DFT results

We ran rev-vdW-DF2 on Cr2Ga2S5 [No. 194] and found that its formation energy per atom is -0.67 eV per atom.
We ran HSE06 on CsRbCu4Cl4I2 [Pm] and found that its electron effective mass m* is 0.37 m₀.
We ran SevenNet-0 (machine-learned potential) on CoInMgZr [No. 216] (on the lattice of MgZrIrIn) and found that its polycrystalline longitudinal elastic wave velocity v_l is 4.071 km/s, its polycrystalline transverse sound velocity is 1.408 km/s and its Θ_D (elastic) is 179.9 K.
We ran r2SCAN on Cu2HgSeSiTe3 [No. 8] (+3% biaxial strain in the (100) plane) and found that its longest Hg–neighbour distance in the first coordination sphere is 2.872 angstrom and its lattice strain Δd/d_0 of the (100) planes is -1.844 %.
We ran r2SCAN on FeCo2PtN [P4/mmm] (at 6 GPa) and found that its average DOS within approximately ±0.2 eV of the Fermi level is 0.521 states/eV per atom, its spin polarization near the Fermi level is -67.40 % and its largest on-site spin moment is 2.910 μB.
When Sc3IrRhSn [I4/mmm] is calculated with PET-MAD-S 1.6 (machine-learned potential), the formation energy per atom is -0.93 eV per atom.
We ran PBEsol+U+D4 on Zn2SeO [P-4m2] and found that its average volume per atom is 16.1 A^3/atom.
We ran PET-OMat-S (machine-learned potential) on AsBr2ClPb3 [No. 123] (remark: without LO-TO splitting) and found that its top zone-centre optical mode is 91 cm⁻¹.
When AuEuGeZn2 [No. 107] is calculated with r2SCAN, the Θ_D (elastic) is 243.6 K.
When Cs2S3Si [No. 12] (+3% uniaxial strain along [100], other dimensions held) is calculated with HSE06, the average nearest-neighbor distance is 2.582 angstrom, the minimum first-shell distance around S is 2.074 angstrom and the longest S–neighbour distance in the first coordination sphere is 2.198 angstrom.
We ran rev-vdW-DF2 on In4SnTe7 [No. 164] and found that its formation energy per atom is -0.25 eV per atom.
When PtSn4 [No. 68] is calculated with r2SCAN+D3(BJ), the average DOS within approximately ±0.2 eV of the Fermi level is 0.277 states/eV per atom.
When orthorhombic CsPbBr3 [Pnma] (-1.5% biaxial strain in the (010) plane) is calculated with r2SCAN, the hole effective mass m_h* harmonically averaged over directions is 1.464 m₀, the E(ε) − E(0) is 1.430 meV per atom and the half-trace of the in-plane stress tensor (compression negative) is -0.361 GPa. Experiment gives unstrained CsPbBr3 (Pnma) a hole mass of 0.26 m_e (angle-resolved photoelectron spectroscopy).
When Ba4SbSe8Y [No. 65] is calculated with PBE0, the theoretical bandgap is 0.99 eV.
We ran r2SCANh on As4Bi2Ca3Sr3 [No. 189] and found that its theoretical direct band gap is 1.250 eV.
When ferrous telluride [No. 194] is calculated with PBEsol, the average DOS within approximately ±0.2 eV of the Fermi level is 0.845 states/eV per atom, the Fermi velocity averaged over the Fermi surface is 3.462 10⁵ m/s, the spin polarization near the Fermi level is -6.06 % and the largest on-site spin moment is 1.488 μB. Experiment gives FeTe (P4/nmm) an ordered moment of 2 μB (for Fe).